Compound, Symmetry, Method, Remark, Result, measured
Li2Pd3Cu intermetallic, No. 164, DFT-r2SCAN, -, formation energy from the elements -0.29 eV atom⁻¹, -
chalcopyrite ZnSiAs2, I-42d, r2SCAN+D4, -, CBM effective mass 0.35 mₑ, -
Ge2TeO6, P-31m, DFT-r2SCAN, -, CBM effective mass 0.80 mₑ, -
KAlO2, I-42d, DFT-r2SCAN, -, volume per atom 14.4 Å^3/atom, KAlO2 (Pbca): volume 14.35 Å³/atom (diffraction)
Li2MgZn, F-43m, DFT-r2SCAN, -, mass per unit volume 2.50 g/cm3; ΔE vs. competing phases 15 meV per atom; cohesive energy per atom 1.70 eV atom⁻¹; Fermi-level density of states 0.35 per eV per atom, -
TcIr3PtBe3 intermetallic, No. 99, DFT-r2SCAN, -, 58.4 nm reflectivity calculated with time-dependent DFT 31.6 %; 30.4 nm reflectivity calculated with time-dependent DFT 1.29 %; TDDFT absorption depth at 58.4 nm 4.9 nm; TDDFT absorption depth at 30.4 nm 16.8 nm, -
rubidium hexafluoroarsenate(V) (RbAsF6), No. 148, r2SCAN+rVV10, -, volume per atom 14.3 Å^3/atom, -
CuSnNbS5 (copper tin niobium sulfide), No. 11, r2SCAN+rVV10, -, formation energy from the elements -0.71 eV atom⁻¹, -
ErAu4 intermetallic, No. 87, DFT-r2SCAN, -, volume per atom 18.8 Å^3/atom, -
BiTaF6 (bismuth tantalum fluoride), No. 12, r2SCAN+rVV10, -, volume per atom 15.9 Å^3/atom, -
MoPoO4(SeO3), P3m1, r2SCAN+D4, -, mass per unit volume 5.55 g/cm3; ΔE vs. competing phases 57 meV per atom, -
orthorhombic rubidium perchlorate, -, DFT-HSE06, -, computed smallest direct gap 7.75 eV, -
InHfF7 (indium hafnium fluoride), No. 38, DFT-r2SCAN, without LO-TO splitting, top zone-centre optical mode 595 1/cm, -
LaIrSi3 (lanthanum iridium silicide), No. 107, DFT-PBEsol, -, resistivity ρ at 300 K 25.0 uOhm cm, -
UCrB4 (uranium chromium boride), No. 191, DFT-PBE, -, maximum local moment m_max 0.88 μB; net magnetization 0.21 T; absolute DOS spin polarization at E_F 40 %; FM stabilisation energy against the most favourable competing order 1 meV per magnetic atom, -
NaZnP, P63/mmc, DFT-r2SCAN, -, formation energy from the elements -0.55 eV atom⁻¹, -